DFT results

Q: What does DFT (r2SCAN) give for tetragonal Zr4SiAs in P4/mcc, #124?
A: The volume is 20 Å³/atom.

Q: What does DFT (r2SCAN) give for rhombohedral Zr2HfThC4 in R3m, #160?
A: The volume is 14 Å³/atom.

Task: estimate the revTPSS result for MAX-phase GaV2C.
Answer: volume 12 Å³/atom

Task: estimate the DFT (r2SCAN) result for tetragonal CuBiOTe in P4/nmm, #129.
Answer: volume 20 Å³/atom

Task: estimate the r2SCAN+rVV10 result for LaPdBi in F-43m.
Answer: volume 27 Å³/atom

Task: estimate the DFT (r2SCAN) result for trigonal CoCu2F9 in P-3m1, #164.
Answer: volume 13 Å³/atom

Q: What does r2SCAN+rVV10 give for tetragonal Pt2Th in I4/mmm, #139?
A: The volume is 21 Å³/atom.

Task: estimate the DFT (r2SCAN) result for monoclinic OsAsSe in P21/c, #14.
Answer: volume 18 Å³/atom

Task: estimate the optB86b-vdW result for trigonal Rh2La4Br3 in P-3m1, #164.
Answer: volume 30 Å³/atom

Q: What does DFT (r2SCAN) give for orthorhombic ZnSc2N in Cmcm, #63?
A: The volume is 15 Å³/atom.

Task: estimate the r2SCAN+rVV10 result for orthorhombic TlBeHf in Cmcm, #63.
Answer: volume 18 Å³/atom

Task: estimate the DFT (r2SCAN) result for cubic K3OBr in Pm-3m, #221.
Answer: volume 28 Å³/atom

Task: estimate the DFT (r2SCAN) result for orthorhombic Co2MoTa3 in Fmm2, #42.
Answer: volume 15 Å³/atom

Task: estimate the DFT (r2SCAN) result for Sc3Zr2N4 in R-3m.
Answer: volume 13 Å³/atom

Task: estimate the hybrid DFT (HSE06) result for MgGaAlSe4 in I-4.
Answer: volume 26 Å³/atom

Q: What does r2SCAN+rVV10 give for orthorhombic IrSrBa2 in Immm, #71?
A: The volume is 45 Å³/atom.

Task: estimate the DFT (r2SCAN) result for hexagonal BiSnRh2 in P-6m2, #187.
Answer: volume 20 Å³/atom

Task: estimate the r2SCANh result for Y3Bi8InTa4O28 in P2/m.
Answer: volume 14 Å³/atom

Task: estimate the DFT (r2SCAN) result for triclinic FeY11F36 in P1, #1.
Answer: volume 11 Å³/atom

Task: estimate the r2SCAN+rVV10 result for rhombohedral RbBS2 in R-3c, #167.
Answer: volume 26 Å³/atom
In experiments on it, the volume is 26.48 Å³/atom (diffraction).

Q: What does DFT (r2SCAN) give for tetragonal ordered Sr0.8Ca0.2O in I4/m, #87?
A: The volume is 16 Å³/atom.

Task: estimate the DFT (r2SCAN) result for orthorhombic Cu4Ce3Ge4 in Immm, #71.
Answer: volume 19 Å³/atom

Q: What does DFT (r2SCAN) give for MnCoAs in Pnma?
A: The volume is 13 Å³/atom.

Q: What does DFT (r2SCAN) give for monoclinic Pd7Fe5 in C2/m, #12?
A: The volume is 14 Å³/atom.

Task: estimate the DFT (r2SCAN) result for tetragonal SnAu3 in I4/mmm, #139.
Answer: volume 19 Å³/atom

Q: What does r2SCAN+rVV10 give for orthorhombic AgC6F5 in Cmcm, #63?
A: The volume is 13 Å³/atom.
Experiment gives it a volume of 13.15 Å³/atom (173 K, diffraction).

Task: estimate the r2SCAN0 result for cubic InSr26O27 in Fm-3m, #225.
Answer: volume 17 Å³/atom

Q: What does r2SCAN+rVV10 give for Ta3W2Mo4 in P-3m1?
A: The volume is 16 Å³/atom.

Q: What does r2SCANh give for monoclinic Zn16Se15I in Cm, #8?
A: The volume is 24 Å³/atom.

Task: estimate the r2SCAN0 result for beta-YF3.
Answer: volume 12 Å³/atom
As measured, it has a volume of 11.96 Å³/atom (diffraction).

Q: What does hybrid DFT (HSE06) give for MgCdZn2O4 in I-42m?
A: The volume is 13 Å³/atom.

Q: What does DFT (r2SCAN) give for trigonal Hf2N in P-3m1, #164?
A: The volume is 16 Å³/atom.